We ran DFT-HSE06 on tin replacing arsenic (SnAs) (site 2 of 3) in orthorhombic Ga$_{7}$P$_{3}$As$_{3}$Sb (Imm2, orthorhombic) (1 out of 6) and found that its theoretical widest gap in the density of states around E$_{F}$ is 0.743 eV and its theoretical occupied-unoccupied gap is 0.000 eV.
When Bi substituting for La in KLaS2 (R-3m) (1 in 7) is calculated with DFT-HSE06, the theoretical widest gap in the density of states around E$_{F}$ is 3.479 eV and the theoretical occupied-unoccupied gap is 3.479 eV. As measured, KLaS2 (R-3m) has a band gap of 3.82 eV (doped, band edge in photoluminescence excitation).
We ran DFT-HSE06 on a neutral missing oxygen atom (VO) in trigonal PdIrCs$_{2}$O$_{6}$ (P$\bar{3}$m1, trigonal) (simulation box of 30 atoms) (remark: not the ground state) and found that its theoretical widest gap in the density of states around E$_{F}$ is 0.596 eV, its theoretical occupied-unoccupied gap is 0.596 eV, its net spin magnetisation per cell is 7 μ_B and its highest spin magnetic moment among all atomic sites is 1.351 μ_B.
When orthorhombic barium hafnium sulfide (BaHfS$_{3}$) (Cmmm, orthorhombic) is calculated with DFT (LDA), the theoretical widest gap in the density of states around E$_{F}$ is 0.684 eV and the theoretical occupied-unoccupied gap is 0.684 eV.
We ran DFT-HSE06 on selenium replacing iodine (SeI) (next to 2 Ga, 3 K and 1 Na) in monoclinic GaNaK$_{2}$I$_{4}$ (P2/m, monoclinic) (12.5% Se doping) and found that its theoretical widest gap in the density of states around E$_{F}$ is 1.857 eV, its theoretical occupied-unoccupied gap is 0.928 eV, its net spin magnetisation per cell is 1 μ_B and its highest spin magnetic moment among all atomic sites is 0.262 μ_B.
We ran DFT-HSE06 on silicon replacing bismuth (SiBi) (site 2 of 3) in monoclinic Bi$_{3}$SbTe$_{6}$ (P2$_{1}$/m, monoclinic) (1 out of 12) and found that its theoretical widest gap in the density of states around E$_{F}$ is 0.399 eV and its theoretical occupied-unoccupied gap is 0.000 eV.
We ran DFT-HSE06 on hexagonal BiCuSr (P6$_{3}$/mmc, hexagonal) and found that its theoretical widest gap in the density of states around E$_{F}$ is 0.200 eV and its theoretical occupied-unoccupied gap is 0.200 eV.
We ran DFT-HSE06 on sulfur replacing iodine (SI) in tetragonal KRbBrI (P4/mmm, tetragonal) (1 out of 8) and found that its theoretical widest gap in the density of states around E$_{F}$ is 2.766 eV, its theoretical occupied-unoccupied gap is 1.998 eV, its net spin magnetisation per cell is 1 μ_B and its highest spin magnetic moment among all atomic sites is 0.813 μ_B.
When Nb substituting for V in scheelite-type ScVO4 (I41/a) (1 in 8) is calculated with DFT-HSE06, the theoretical widest gap in the density of states around E$_{F}$ is 4.107 eV and the theoretical occupied-unoccupied gap is 4.107 eV. As measured, undoped ScVO4 (I41/amd) has an optical gap of 3.49 eV (77 K, lowest band of the luminescence excitation spectrum).
When a neutral missing sulfur atom (VS) (site 2 of 4) in trigonal Zn$_{5}$MgS$_{4}$Se$_{2}$ (P3m1, trigonal) (simulation box of 36 atoms) is calculated with DD-PBE0, the theoretical widest gap in the density of states around E$_{F}$ is 2.744 eV and the theoretical occupied-unoccupied gap is 2.744 eV.
When a sheet of indium trichloride (InCl$_{3}$) is calculated with HSE03, the theoretical widest gap in the density of states around E$_{F}$ is 5.122 eV and the theoretical occupied-unoccupied gap is 5.122 eV.
We ran sX-LDA on cubic InNiZrLi (F$\bar{4}$3m, cubic) and found that its theoretical widest gap in the density of states around E$_{F}$ is 0.216 eV and its theoretical occupied-unoccupied gap is 0.216 eV.